Computed values

[r2SCAN meta-GGA] Ta3AsTe3 (P63/m): K = 82 GPa, shear modulus μ = 52 GPa, Young's modulus (Y) = 129 GPa
[RPBE] Li4MoO5 (P-1), compare: structure: GGA-RPBE atomic volume = 9.73 Å³/atom, E_form (GGA-RPBE) = -1.981 eV/atom; vs measured: volume 8.91 Å³/atom (diffraction)
[r2SCAN+rVV10] HfCuSiAs (P4/nmm): degree of current spin polarization (negative when minority-spin dominated) = 0.0 %, rms group velocity of electrons at the Fermi energy = 7.33 10⁵ m/s, lowest plasma frequency ωp along any direction = 2.01 eV, resistivity–mean free path product = 29.6 10⁻¹⁶ Ω m², ρ × λ (best axis) = 23.0 10⁻¹⁶ Ω m², highest ρλ among the transport axes = 69.6 10⁻¹⁶ Ω m²
[phonons alone in r2SCAN, at 300 K] ThSnAs (P4/nmm): electron mean free path λ at 300 K (r2SCAN) = 5.2 nm
[DD-r2SCANH with spin-orbit coupling] BaSrNH (R-3m): calculated band-gap energy = 2.61 eV
[r2SCAN meta-GGA] BiI2Cl (Imm2): electron effective mass in the lightest direction = 0.09 m0, electron DOS mass = 1.42 m0, interband spacing to the next-higher band at the electron band edge = 1.83 eV, minimum interband spacing to the next-higher band over near-edge electron states = 1.60 eV, mh* along the lightest direction = 1.11 m0, hole effective mass in the heaviest direction = 2.23 m0
[a learned potential] Zn2Sn2SbP3 (Pmm2), pair: P Sb: lowest two-atom swap energy from a machine-learned potential (MLIP-relaxed cells, no DFT relaxation) = -0.17 eV, E(lowest other ordering) − E(crystal) from an ML potential (ML-relaxed cells without DFT relaxation, smallest cells only unless clearly negative in another) = -12 meV atom⁻¹
[r2SCAN meta-GGA] (NO2F)2(ClF) (Pm): ρ = 1.57 g/cm^3, E_hull (compound itself excluded from the hull) = 23 meV atom⁻¹, cohesive energy = 2.94 eV/atom
[Boltzmann equation in PET-OMat, on a structure that the potential relaxed and DFT didn't] perovskite LaLuO3, temperature: 300: coherence (tunnelling) conductivity normalised to total κL at 300 K (BTE, MLIP force constants) = 16 %, four-phonon scattering fraction for heat-carrying phonons at 300 K (BTE, MLIP) = 11 %, phonon MFP at 50% of cumulative κL at 300 K from the Boltzmann transport equation with an MLIP = 22.9 nm
[r2SCAN+rVV10] ZnTe (Cmcm): ρ = 6.60 g/cm^3, E_hull (compound itself excluded from the hull) = 271 meV atom⁻¹, cohesive energy = 2.36 eV/atom, N(EF) = 0.26 per eV per atom; vs measured: ZnTe (F-43m): cohesive energy 2.4 eV per atom; ZnTe (cubic, F-43m): density 5.636 g/cm³ (single crystal, 298 K)
[r2SCAN meta-GGA] Ac2ZnO4 (I4/mmm): mean atomic volume = 14.9 Å³/atom
[r2SCAN+rVV10] BPS4 (I222): hole effective mass in the heaviest direction = 4.472 m0, separation ΔE between the top valence band and the next lower band at the hole band edge = 1.12 eV
[r2SCAN meta-GGA] Y4Ag3Si (P4/mmm): ρ = 6.31 g/cm^3, N(EF) = 0.479 per eV per atom
[r2SCAN+rVV10] Lu3SbO6 (R3): ρ = 8.94 g/cm^3, E_hull (compound itself excluded from the hull) = 163 meV atom⁻¹, cohesive energy = 6.53 eV/atom
[r2SCAN meta-GGA] Rb2InBrCl2 (Immm): calculated band-gap energy = 3.23 eV
[r2SCAN meta-GGA] Dy2O2(SO4) (C2/c) (remark: 4f levels left out): calculated Eg^dir = 6.12 eV